Within PET-OMAD-S (machine-learned potential), monoclinic InAl$_{7}$N$_{5}$AsP$_{2}$ (Pm) (uniaxial [010] strain of +2%) is found to have a mean atomic volume of 14.6 A^3/atom. Within PET-MAD-S 1.6 (machine-learned potential), Rb2PdF5 (P4/mmm) (at 5 GPa) is found to have a mean atomic volume of 16.4 A^3/atom. Within DFT (LDA), orthorhombic LaGe (Pnma) is found to have a mean atomic volume of 25.3 A^3/atom. When LaGe (Cmcm) is measured, the volume is 26.46 Å³/atom (diffraction). rhombohedral In$_{7}$N$_{2}$P$_{4}$As (R3m) (uniaxial [11-20] strain of -2.25%) was studied in DFT-r2SCAN, where its mean atomic volume equals 22.8 A^3/atom. tetragonal ordered AgIn$_{0.5}$Ga$_{0.5}$ (P4/mmm) was studied in SG4, where its mean atomic volume equals 18.2 A^3/atom. Within MACE-MPA-0 (machine-learned potential), tetragonal Pb$_{2}$HfO$_{4}$ (P4$_{2}$/mbc) is found to have a mean atomic volume of 18.6 A^3/atom. tetragonal CdSiN$_{2}$ (I-42d) (8 GPa) was studied in DFT-HSE06, where its mean atomic volume equals 11.3 A^3/atom. Within DFT (LDA), monoclinic ordered PbSe$_{0.2}$Te$_{0.8}$ (C2/m) is found to have a mean atomic volume of 31.8 A^3/atom. Within HISS, tetragonal In$_{4}$N$_{2}$PAs (I-42m) is found to have a mean atomic volume of 20.2 A^3/atom. Within DFT-PBEsol, tetragonal MoPt$_{3}$ (P4/mmm) is found to have a mean atomic volume of 14.9 A^3/atom. trigonal Ta$_{2}$TiSi$_{2}$C$_{5}$ (P3m1) was studied in DFT-PBEsol, where its mean atomic volume equals 12.2 A^3/atom. Within DFT-r2SCAN, Na2InGaTe4 (I-4) is found to have a mean atomic volume of 36.1 A^3/atom. Within r2SCAN+D3(BJ), rhombohedral YNiNS (R-3m) is found to have a mean atomic volume of 16.4 A^3/atom. monoclinic TiNi$_{2}$Pt$_{2}$ (C2/m) was studied in r2SCAN+rVV10, where its mean atomic volume equals 13.2 A^3/atom. monoclinic Ba$_{2}$RuCdO$_{6}$ (C2/m) was studied in DFT-PBEsol, where its mean atomic volume equals 14.0 A^3/atom. Within PET-MAD-S 1.6 (machine-learned potential), MgHg3SeTe3 (R3m) is found to have a mean atomic volume of 33.3 A^3/atom.